First-principles data

VOsSb (#216); PET-OMat-S (machine-learned potential); longitudinal speed of sound in a polycrystal 4.054 km/s; transverse speed of sound in a polycrystal 1.528 km/s; elastic Debye temperature 194.2 K
CoC2N2S2 (#12), P = 0.5 GPa; PBE0 (remark: doubtful: the run may have ended in a false, metastable or unconverged electronic or spin state); computed band gap 2.46 eV; vs observed: CoC2N2S2 (C2/m) at ambient pressure: band gap = 3.2 eV (powder, diffuse reflectance)
In3Ga2AsSb4 (R3m); r²SCAN; computed band gap 0.00 eV
AgYSSe (#160); HSE06; volume 22.9 Å³/atom
BaCd2Sb2 (#69); LDA; density of states within about 0.4 eV of the Fermi level 0.153 states/eV per atom
NaBaScWO6 (#216); r²SCAN; volume 13.1 Å³/atom
TaAgZnIn (#99); PBEsol; bulk modulus 131 GPa
Sb2SnSe5 (#1), (001)-plane biaxial strain: -0.8%; SevenNet-l3i5+D3(BJ) (machine-learned potential); volume 30.9 Å³/atom
InAl3AsSb3 (#8), P = 3 GPa; PET-OMat-S (machine-learned potential); volume 28.2 Å³/atom
MgCd2BeTe4 (#6); HSE06; computed smallest direct gap 2.225 eV
indium tantalate (InTaO4) (#12); optB86b-vdW (remark: doubtful: it includes the strain energy of another functional's geometry); formation energy -2.49 eV/atom
Sr2PtPd3 (R-3m), -1.6% biaxial strain in the (10-10) plane; PBEsol; density of states within about 0.2 eV of the Fermi level 0.543 states/eV per atom; energy relative to the unstrained cell 5.599 meV/atom; mean in-plane stress, positive in tension -2.961 GPa
Cu2CdSiSTe3 (#8); PBEsol (remark: doubtful); mean electron effective mass 0.08 m_e
Nb2Tl (#139); PBEsol+SOC; volume 19.0 Å³/atom
BaSrCa3Te5 (Cm); PBEsol; lattice constant a 15.21 Å; lattice constant b 4.590 Å; lattice constant c 11.26 Å; density 4.776 g/cm³; mean distance to the nearest neighbour 3.187 Å; β of the conventional cell 119.6 °
chalcopyrite copper gallium sulfide, (001)-plane biaxial strain: -1.5%; PET-MAD-S 1.6 (machine-learned potential); lowest optical phonon at the zone centre (negative if imaginary) 73.19 cm⁻¹